Calculated properties

formula, space group, system, method, remark, formation energy [eV per atom], experiment
PtFe, R-3m, -, PET-OMat-S (machine-learned potential), -, -0.14, "PtFe (P4/mmm): formation enthalpy = -45.9 kJ/mol, or -0.238 eV per atom (give or take 0.02)"
Se1 Te1 W1, -, 2D form, DFT-LDA, doubtful: it includes the strain energy of another functional's geometry, -0.28, -
Ca1 Ir1 Si3, No. 107, -, LAK, doubtful: it includes the strain energy of another functional's geometry, -0.57, -
Al2 As1 P1, No. 8, -, DFT (PBEsol), -, -0.50, -
B1 C1 Ga1, No. 187, -, DFT (r2SCAN), -, 0.27, -
Ni2 Pt1, No. 71, -, r²SCAN+rVV10, doubtful: it includes the strain energy of another functional's geometry, -0.09, -
BaAl2HfO6, P4/mmm, -, DFT (PBEsol), -, -2.96, -
H2 Sc1 V1, No. 47, -, PET-OMat-S (machine-learned potential), -, -0.21, -
Ge2 Pd2 Sr1, No. 139, -, SevenNet-0 (machine-learned potential), -, -0.73, -
Pt3 Rb2 S4, No. 69, -, WC, -, -0.80, -
Cd2Mg3S3Se2, R3m, -, DFT (r2SCAN), -, -1.25, -
hexagonal Mg2Ni, -, -, TPSS, doubtful: it includes the strain energy of another functional's geometry, -0.11, formation enthalpy = -51.9 kJ/mol
Co3 Mn2 Ni3, No. 25, -, PET-OMat-S (machine-learned potential), -, -0.02, -
Ge1 Pt4 Si3, No. 6, -, DFT-LDA, doubtful: it includes the strain energy of another functional's geometry, -0.67, -
Ge3 Ru3 Ta1 Ti2, No. 38, -, RPBE, doubtful: it includes the strain energy of another functional's geometry, -0.50, -
W2Nb2GeSi7, Pm, -, DFT (PBE), -, -0.36, -
Ba2HfZrO6, P4/mmm, -, DFT (PBE), doubtful: it includes the strain energy of another functional's geometry, -3.51, -
CaSn2ZnO4, P4mm, -, rVV10, -, -1.75, -
CsCl-type NbRu, -, -, DFT (PBEsol), -, -0.15, -
Cd3 S2 Se1, No. 8, -, vdW-DF2, -, -0.80, -
Bi1 Ga1 N3 Y1, No. 156, -, DFT (PBE), doubtful: it includes the strain energy of another functional's geometry, -0.17, -
Sn1 Te4 W1, No. 10, -, r²SCAN+rVV10, doubtful: it includes the strain energy of another functional's geometry, 0.00, -
B2 LaMg, No. 221, -, rSCAN, -, -0.13, formation enthalpy = -4.3 kcal/mol (298 K)
Ga2In2AsSb3, Pm, -, DFT (r2SCAN), -, -0.26, -
Cu6 S4 Se1 Te1, No. 156, -, DFT (PBEsol), -, -0.16, -
Hg3 P2, No. 206, -, DFT (PBEsol), -, 0.19, -
Cr2WVN4, P3m1, -, DFT (PBEsol), -, -0.80, -
C2 Hf1 N2 Nb3, No. 187, -, DFT (r2SCAN), -, -1.10, -
SnGe3O8, C2/m, -, DFT (r2SCAN), doubtful: it includes the strain energy of another functional's geometry, -1.85, -
β-KP2BiSe6, -, -, DFT (r2SCAN), doubtful: it includes the strain energy of another functional's geometry, -0.49, -
Ba1 O9 Ru3 Sr2, No. 65, -, DFT (PBEsol), doubtful: it includes the strain energy of another functional's geometry, -1.83, -
Cd1 Mg1 O3 Sn1, No. 156, -, DFT (PBEsol), -, -1.52, -